| compound | space group | system | expt. | theory | volume per atom [Å3/atom] |
|---|---|---|---|---|---|
| ZrZn₂Ge | P4/mmm | - | - | DFT (PBE) | 17 |
| paraelectric LiNbO₃ | R3̄c | -2% biaxial strain in the (11-20) plane | unstrained LiNbO3 (R-3c): volume = 10.29 Å³/atom (diffraction) | PET-OMAD-S (machine-learned potential) | 10 |